Simulation summary

calcium phosphide (Ca₅P₈) (space group C2/m) / rev-vdW-DF2 / calculated electronic band gap 1.10 eV
Ti-Ru-Al compound TiRuAl₂ (space group F4̄3m) / PET-MAD-S 1.6 (machine-learned potential) (remark: without LO-TO splitting) / top zone-centre optical mode 368 cm⁻¹
indium gallium aluminum nitride (In₄GaAlN₆) (space group P3m1) / DFT-PBEsol / B0 150 GPa
Cs₃OI (space group Pm3̄m) / SevenNet-0 (machine-learned potential) / formation enthalpy -1.27 eV per atom
Hf8Ag2CuNi (space group I4/mmm) / SevenNet-l3i5 (machine-learned potential) / ΘD (elastic) 187.1 K
TaWSe2Te2 (space group P3m1) / r2SCAN+rVV10 / D(E) averaged from about 0.2 eV below to about 0.2 eV above EF 0.484 states/eV per atom
W-Ru-Ir compound WRuIr₂ (space group Amm2) / PET-OMat-S (machine-learned potential) / B0 326 GPa
hafnium niobium titanium nitride (HfNbTiN₃) (space group P312) / optB86b-vdW / formation enthalpy -1.45 eV per atom
hafnium sulfide (HfS₂) (space group I4/m) / DFT-PBEsol / frequency of the lowest Γ-point optical mode (negative values denote imaginary frequencies) 48.35 cm⁻¹ / mean phonon thermal conductivity κph at a temperature of 300 K 3.591 W m⁻¹ K⁻¹ / lattice thermal conductivity κL along c at 300 K 6.447 W m⁻¹ K⁻¹ / isotropic average of the lattice thermal conductivity tensor at 300 K in the absence of isotopic disorder 3.603 W m⁻¹ K⁻¹
CuSO4 (space group I-4) / DFT-HSE06 (remark: doubtful: the cells may be in different spin or electronic states, so their differences needn't come from the stated change; without LO-TO splitting) / top zone-centre optical mode 1106 cm⁻¹; vs observed: CuSO4 (Pnma): highest zone-centre phonon 1195 cm⁻¹ (powder, Raman)
barium strontium calcium oxide (Ba₂SrCaO₄) (space group P2/m), +3.6% shear, axes [100] and [010] / DFT-r2SCAN / static k value 44.5
Li3CeBi2 (space group P-3m1) / PET-OMat-S (machine-learned potential) / cell volume per atom 24.2 Å3/atom; vs observed: volume 23.63 Å³/atom (200 K, diffraction)
InAlPAs (space group P222₁) / DFT-r2SCAN / arithmetic mean of the Voigt and Reuss shear moduli 38.97 GPa / Young's modulus (Voigt–Reuss–Hill average) 99.22 GPa / Poisson's ratio from the Hill-averaged bulk and shear moduli 0.273 / empirical-model Hv 5.884 GPa / longitudinal wave velocity of the polycrystalline aggregate 5.415 km/s
Hf-Zn-In compound Hf₃Zn₂In (space group P4/mmm), -0.5% strain applied along the [001] axis / OFR2 / cell volume per atom 18.4 Å3/atom
CaMgSbI (space group R3̄m) / rVV10 (remark: without LO-TO splitting) / top zone-centre optical mode 248 cm⁻¹
aluminum indium arsenide (Al₅InAs₆) (space group P3̄1m), -2% strain applied along the [11̄00] axis / PET-OMat-S (machine-learned potential) / frequency of the lowest Γ-point optical mode (negative values denote imaginary frequencies) 54.39 cm⁻¹